{"compound": "cubic Ni₂P", "space_group": "Fm-3m", "method": "r²SCAN+rVV10", "electronic density of states near the Fermi level (within about 0.2 eV) [states/eV per atom]": 0.781, "Fermi-surface average of vF [10⁵ m/s]": 4.664, "free-carrier plasma energy averaged over all directions [eV]": 6.848, "mean ρ0 × λ over crystal directions [10⁻¹⁶ Ω m²]": 5.761}
{"compound": "monoclinic Nb₂Ti₂CN₃", "space_group": "P2/m", "method": "HSE06", "calculated Eg [eV]": 0.00}
{"compound": "NbPt2Ni", "space_group": "I-4m2", "method": "N12", "ΔHf [eV/atom]": -0.56}
{"compound": "rhombohedral Zn₂ScIn₃O₈", "space_group": "R-3m", "method": "MACE-MPA-0 (machine-learned potential)", "lowest ω_opt(Γ) (< 0 if imaginary) [cm^-1]": 77.27}
{"compound": "cubic ScNi₄Cu", "space_group": "F-43m", "system": "at 4 GPa", "method": "HSE06", "V/N [A^3/atom]": 12.0}
{"compound": "hexagonal Zr₄InSnN₂", "space_group": "P-6m2", "method": "PET-OMat-S (machine-learned potential)", "C44 [GPa]": 76.38, "Poisson's ratio (Hill)": 0.286, "polycrystalline longitudinal sound velocity [km s⁻¹]": 5.375, "vt (polycrystal) [km s⁻¹]": 2.943, "elastic Debye temperature θD [K]": 375.9}
{"compound": "cubic Cs2NaAlF6", "space_group": "Fm-3m", "system": "-2% biaxial strain in the (001) plane", "method": "DD-r²SCANH", "calculated Eg [eV]": 12.49}
{"compound": "trigonal Ti₃VC₂As₂", "space_group": "P3m1", "method": "PBEsol", "ρ(300 K) [μΩ cm]": 45.1}
{"compound": "trigonal TiSiC₂", "space_group": "P3m1", "system": "uniaxially strained by -3% along [0001]", "method": "HSE06", "calculated lowest direct band-gap energy E_dir [eV]": 1.766, "energy relative to the unstrained structure [meV atom⁻¹]": 4.868, "uniaxial stress (tension positive) [GPa]": -3.983}
{"compound": "orthorhombic W₂Mo₂Ru₃Pt", "space_group": "Cmm2", "method": "PBEsol", "ΔHf [eV/atom]": -0.07}
{"compound": "hexagonal RbICl₂", "space_group": "P6₃/mmc", "method": "WC", "ΔHf [eV/atom]": -1.34, "lab value": "RbICl2 (Pnma): formation enthalpy -491.3 kJ/mol (powder, reaction calorimetry with aqueous silver nitrate)"}
{"compound": "orthorhombic Co₁₀TiAl", "space_group": "Imm2", "method": "PET-OMat-S (machine-learned potential)", "ΔHf [eV/atom]": -0.12}
{"compound": "tetragonal Be₂LiGaSe₄", "space_group": "I-42m", "method": "LDA", "harmonic average of the effective mass of holes over crystal directions [m0]": 0.398}
{"compound": "tetragonal WPd₃", "space_group": "I4/mmm", "system": "uniaxially strained by -1% along [110]", "method": "HISS", "electronic density of states near the Fermi level (within about 0.2 eV) [states/eV per atom]": 0.426, "Fermi-surface average of vF [10⁵ m/s]": 6.018, "energy relative to the unstrained structure [meV atom⁻¹]": 1.461, "uniaxial stress (tension positive) [GPa]": -3.305}
{"compound": "TaRuSb", "space_group": "F-43m", "system": "+2.4% uniaxial strain along [001]", "method": "r2SCAN", "energy relative to the unstrained structure [meV atom⁻¹]": 6.675, "uniaxial stress (tension positive) [GPa]": 4.601}
{"compound": "rhombohedral ScNaSe₂", "space_group": "R3m", "method": "r2SCAN", "V/N [A^3/atom]": 25.6}
{"compound": "rhombohedral CaZrBi₂", "space_group": "R-3m", "system": "uniaxially strained by -2.4% along [1-100]", "method": "HSE06", "V/N [A^3/atom]": 29.5}
{"compound": "monoclinic CaBiSbF₈", "space_group": "Cm", "method": "rVV10", "calculated lowest direct band-gap energy E_dir [eV]": 4.460}
{"compound": "orthorhombic Hf₂N₂Se", "space_group": "Immm", "method": "r2SCAN", "V/N [A^3/atom]": 17.3}
{"compound": "Fe2CoGe", "space_group": "P4/mmm", "system": "+1% biaxial strain in the (100) plane", "method": "PBEsol", "remark": "without LO-TO splitting", "highest optical phonon frequency at Γ [cm^-1]": 290}
{"compound": "W2Se3Te", "space_group": "P3m1", "system": "-1.5% biaxial strain in the (0001) plane", "method": "LDA", "energy relative to the unstrained structure [meV atom⁻¹]": 6.888, "average of the two in-plane principal stresses (tension taken as positive) [GPa]": -3.565}
{"compound": "hexagonal BiTeF", "space_group": "P6₃mc", "system": "ε_biax = -1% in the (0001) plane", "method": "PBEsol", "V/N [A^3/atom]": 26.6}
{"compound": "cubic Cs₂SrCaI₆", "space_group": "Fm-3m", "method": "HSE06", "ΔHf [eV/atom]": -1.85}
{"compound": "CoMnO3", "space_group": "R3", "method": "SOGGA", "net spin moment [Bohr magnetons per atom]": 0.40, "lab value": "CoMnO3 (ilmenite, R-3): saturation moment per atom 0.144 μB (extrapolated to 0 K and infinite field)"}